When Th$_{4}$TiGe$_{4}$MoN$_{14}$ (space group P-4, No. 81) (share: 15) is calculated with PBE0 with 15% exact exchange, the band gap calculated using PBE0 with 15% Hartree–Fock exchange is 2.93 eV.
We ran HSE on YAgSnSe$_{3}$ (space group P3m1, No. 156) and found that its computed E$_{g}$ (direct) is 1.93 eV.
When the (111) surface of Y8CoAl7W8O48 (space group P1) (no spin) is calculated with r2SCAN+rVV10, the surface energy σ is 1.68 J/m2.
We ran r2SCAN+rVV10 on InHf$_{4}$S$_{7}$ (space group R-3m, No. 166) and found that its ΔE$_{f}$ is -1.57 eV atom⁻¹.
When α-PbO2-type stannic oxide (space group Pbcn, No. 60) (temperature: 300, grain: 20) is calculated with Boltzmann equation in r2SCAN, the direction-averaged lattice contribution to the thermal conductivity at room temperature from Boltzmann transport theory at the r2SCAN level is 28.01 W/(m·K), the minimum over directions of the lattice thermal conductivity κ$_{l}$ at room temperature from r2SCAN Boltzmann transport is 25.14 W/(m·K), the κ$_{ph}$ anisotropy ratio (max/min, 300 K, r2SCAN-BTE) is 1.25, the mean relative phonon linewidth at room temperature (BTE, r2SCAN) is 0.70 %, the fraction of the phonon thermal conductivity carried by interband tunneling at room temperature (r2SCAN BTE) is 0.95 % and the direction-averaged κ$_{L}$ (r2SCAN, 300 K, 20 nm grains) is 7.5 W/(m·K). In experiments on SnO2 (P42/mnm), the thermal conductivity is 30.4 W/(m K) (328 K).
We ran r²SCAN on the (110) surface of Mg3Pt3Ge4 (space group Im-3m) and found that its surface energy σ is 1.11 J/m2.
When Zr6Ta2O17 (space group Ima2) is calculated with r²SCAN, the volume per atom is 10.9 Å³ per atom.
When Cs$_{3}$CuSiTe$_{4}$ (space group Cm, No. 8) is calculated with r²SCAN, the volume per atom is 42.9 Å³ per atom.
We ran AMSET without the carriers' screening of phonons (r2SCAN's bands fitted to HSE06's, with spin-orbit coupling) on corundum-type indium sulphide and found that its electron mobility at room temperature (AMSET) is 478 cm²/Vs, its AMSET power factor at room temperature and optimal electron doping is 2.2 μW/(cm K²), its n-type Seebeck coefficient S (10¹⁹ cm⁻³, 300 K, AMSET) is -70 μV K⁻¹, its zT_max (n-type, 300 K, assumed κ$_{lat}$) is 0.06, its electron mobility μ$_{e}$ at room temperature along the second-highest-mobility axis (AMSET) is 479 cm²/Vs and its intrinsic electron–polar-phonon scattering rate at room temperature is 31.0 per ps. In the lab, In2S3 (I41/amd) shows an electron mobility of 17.6 cm²/(V s) (n-type).
When a (01-13)-oriented surface of Mg$_{2}$AsI$_{3}$Br$_{4}$ (space group P-3, No. 147) is calculated with r²SCAN, the surface energy σ is 0.09 J/m2.
We ran r2SCAN, from the Fermi surface on PtTe$_{2}$ (platinum ditelluride) (space group P-3m1, No. 164) and found that its directionally averaged Drude plasma energy is 4.31 eV. As measured, PtTe2 (P-3m1) has a plasma energy of 3.43 eV (in the basal plane, at 10 K, from infrared reflectivity, on a single crystal).
When a (211)-oriented surface of ScMn$_{2}$Co$_{4}$Ga (space group P4/mmm, No. 123) is calculated with r²SCAN, the surface energy σ is 1.80 J/m2.
When YTa$_{3}$S$_{6}$ (space group P6$_{3}$22, No. 182) (temperature: 900, bands: hse06, carriers: holes, doping: 19) is calculated with AMSET without the carriers' screening of phonons (r2SCAN's bands fitted to HSE06's, with spin-orbit coupling), the μ$_{h}$ (AMSET, 900 K) is 51 cm²/Vs, the hole mobility μ$_{h}$ at 900 K along the second-highest-mobility axis (AMSET) is 57 cm²/Vs, the Fröhlich scattering fraction for holes in the impurity-free crystal at 900 K is 97 %, the intrinsic hole–polar-phonon scattering rate at 900 K is 65.5 per ps, the μ$_{h}$ (p = 10¹⁹ cm⁻³, 900 K, AMSET) is 42 cm²/Vs and the hole conductivity σ$_{p}$ from AMSET (10¹⁹ holes/cm³, 900 K) is 68 S/cm.
When a (100)-oriented surface of RbKZn$_{3}$Te$_{4}$ (space group Ima2, No. 46) is calculated with r2SCAN+rVV10, the ionization energy is 2.95 eV.
When Cu2CdGeSe2S2 (space group C2) is calculated with r²SCAN, the ΔE$_{f}$ is -0.47 eV atom⁻¹.
When ZnAu$_{2}$O$_{4}$ (space group C2/m, No. 12) (temperature: 900, bands: hse06, carriers: electrons, doping: 19) is calculated with perturbation theory (r2SCAN), the ε$_{∞}$ (AMSET input) is 7.0.
We ran r²SCAN on Ca$_{2}$Lu$_{3}$N$_{4}$ (space group R-3m, No. 166) and found that its ΔE$_{f}$ is -1.64 eV atom⁻¹.
When PHF$_{4}$ (tetrafluorophosphorane) (space group Pbcm, No. 57) is calculated with r2SCAN+rVV10, the shear elastic modulus is 6 GPa and the elastic modulus is 15 GPa.
When Au7InGa3Rh3O14 (space group R3) is calculated with r²SCAN, the net magnetization is 0.00 μ_B/atom.
We ran r2SCAN+rVV10 on LiAg$_{3}$Si$_{2}$O$_{6}$ (space group P2$_{1}$, No. 4) and found that its bulk modulus K is 76 GPa.
When K3Mo4O12 (space group Im-3m) is calculated with r²SCAN, the calculated density is 4.91 g/cm3, the energy relative to competing phases is 26 meV per atom, the atomization energy per atom is 5.31 eV atom⁻¹ and the N(E$_{F}$) is 0.19 per eV per atom.
We ran DD-r2SCANH with spin-orbit coupling on KAg$_{2}$SbS$_{4}$ (space group I-42m, No. 121) and found that its offset of the lowest direct gap above the band gap computed with DD-r²SCANH is 0.82 eV.
When AuAlTe2 (space group Ibam) (temperature: 600, bands: hse06, carriers: electrons, doping: 19) is calculated with phonons at Γ and the response to a field (r2SCAN+rVV10), the AMSET input static dielectric constant ε$_{0}$ is 9.6 and the effective phonon energy for polar optical scattering is 36 meV.
We ran r²SCAN on Sc$_{6}$ZrTe$_{9}$ (space group P-31m, No. 162) (remark: the magnetic order is undecided) and found that its net magnetization is 0.04 μ_B/atom.
We ran anisotropic Eliashberg theory in PBEsol on ScCoB$_{4}$ (space group Pbam, No. 55) and found that its T$_{c}$ obtained by solving the anisotropic Eliashberg equations is 0.5 K.
We ran r2SCAN+rVV10 on the (310) surface of Na3SnCl7 (space group Cm) and found that its surface energy σ is 0.16 J/m2.
When V$_{3}$N (space group C222$_{1}$, No. 20) (spin-orbit: if heavy) is calculated with anisotropic Eliashberg theory in r2SCAN, the anisotropic Eliashberg T$_{c}$ (r2SCAN, with any spin-orbit correction) is 1.3 K.
When Ta$_{7}$Nb$_{11}$Te$_{24}$ (space group Pm, No. 6) is calculated with r2SCAN, from the Fermi surface, the directionally averaged Drude plasma energy is 1.74 eV.
We ran r2SCAN+rVV10 on HgGeS (space group Pmn2$_{1}$, No. 31) and found that its ΔE$_{f}$ is -0.14 eV atom⁻¹.
We ran r²SCAN on full-Heusler ScPd$_{2}$Sn and found that its computed E$_{g}$ is 0.00 eV. Experimentally, it has a band gap of 0 eV (a metal, no gap).
We ran r²SCAN on a (101)-oriented surface of LaLu$_{2}$Si$_{6}$N$_{11}$ (space group P4bm, No. 100) (remark: perhaps lowered by a distortion) and found that its surface energy σ is 2.08 J/m2.
We ran r²SCAN on Zr2NbBeB5 (space group P3m1) and found that its ΔE$_{f}$ is -0.92 eV atom⁻¹.